Calculated properties

As measured, AlSb (F-43m) has a shear modulus of 33 GPa (polycrystal, 298 K), a Young's modulus of 79.4 GPa (zincblende, isotropic polycrystal average), a C11 of 89.4 GPa (300 K), a C12 of 43.41 GPa (single crystal, 298 K), a C44 of 41 GPa and a Poisson's ratio of 0.268 (isotropic average of measured elastic constants). cubic AlSb was studied in PET-OMat-S (machine-learned potential), where its G_VRH equals 28.39 GPa, its modulus of elasticity (Hill average) equals 71.44 GPa, its elastic constant C11 equals 75.28 GPa, its elastic constant C12 equals 36.28 GPa, its elastic constant C44 equals 36.51 GPa and its VRH Poisson's ratio equals 0.258.
orthorhombic Ge2SeTe (space group Pmn21) was studied in DFT-HSE06, where its computed band gap Eg equals 0.79 eV.
Experiment gives GaAs (F-43m) a hole mass of 0.45 m_e (valence band mass). Within WC, zincblende GaAs (space group F-43m) is found to have a hole effective mass (harmonic mean over directions) of 0.057 m_e.
In experiments on Sn (Fd-3m), the Debye temperature is 210 K (gray, calorimetric, low-temperature limit). In experiments on Sn (I41/amd), the longitudinal speed of sound is 3.32 km/s (293 K, isotropic solid) and the transverse speed of sound is 1.67 km/s (298 K). In experiments on Sn (beta (white tin), I41/amd), the Poisson's ratio is 0.33. In experiments on Sn (phase not stated), the Knoop hardness is 7.1 kgf/mm² (polycrystal, 100 g load). Within WC, diamond cubic Sn is found to have a VRH Poisson's ratio of 0.281, a hardness (Vickers, empirical estimate) of 3.296 GPa, a longitudinal wave velocity of the polycrystalline aggregate of 3.555 km s⁻¹, a polycrystalline transverse sound velocity of 1.960 km s⁻¹ and a Debye temperature from elastic constants of 199.4 K.
Within SevenNet-l3i5 (machine-learned potential), infinite-layer SrCuO2 (space group P4/mmm) is found to have a ΔEf of -1.72 eV atom⁻¹.
Within MACE-MPA-0 (machine-learned potential), hexagonal Pd8In3Bi (space group P-6m2) is found to have a cell volume per atom of 17.8 Å3/atom.
monoclinic AlGa5P6 (space group Cm) (+1% biaxial strain in the (100) plane) was studied in DFT-PBE, where its cell volume per atom equals 21.2 Å3/atom.
Within PET-OMat-S (machine-learned potential), a freestanding sheet of VSn2S6 (+1% biaxial strain in its plane) is found to have a strain energy per atom of 1.900 meV per atom and an average in-plane stress (tensile positive) of 0.791 N/m.
Within optB88-vdW, cubic LiIn (space group Pm-3m) is found to have a ΔEf of -0.30 eV atom⁻¹.
Within DFT-PBEsol, tetragonal LaSiGeTaO8 (space group I-4m2) (-1.5% biaxial strain in the (100) plane) is found to have a c-axis length of 6.040 Å, a mass density of 6.281 g/cc, a nearest-neighbor distance averaged over all atoms of 1.786 Å, a distance from oxygen to the closest atom in its first coordination shell of 1.661 Å, a maximum first-shell O–neighbour separation r_max of 1.755 Å and a lattice strain perpendicular to the (100) planes of 0.900 %.
Within DFT-PBEsol, monoclinic LuSbP (space group C2) is found to have an avg. 1NN shell distance (P site) of 2.865 Å.
Within WC, tetragonal Hf3ZrO8 (space group P-4m2) (+1% biaxial strain in the (100) plane) is found to have a computed band gap Eg of 4.22 eV.
Within DFT-PBEsol, orthorhombic LaCoO2S (space group Pmm2) is found to have a DOS near EF (about ±0.2 eV) of 0.594 states/eV per atom, a spin polarization P close to the Fermi level of -16.59 % and a maximum local spin moment of 0.343 Bohr magnetons.
orthorhombic WTiC (space group Pna21) was studied in DFT-PBE, where its DOS near EF (about ±0.4 eV) equals 0.449 states/eV per atom.
Within rev-vdW-DF2, tetragonal TiAlC2 (space group P4/mmm) is found to have a DOS near EF (about ±0.2 eV) of 0.531 states/eV per atom, a mean Fermi speed of 4.264 10⁵ m/s, a G_VRH of 110.4 GPa, a modulus of elasticity (Hill average) of 283.1 GPa, an elastic constant C11 of 380.8 GPa and an elastic constant C12 of 161.6 GPa.
Within optB88-vdW, Nb2Si3C3Sn2 (space group P3m1) is found to have a computed band gap Eg of 0.00 eV.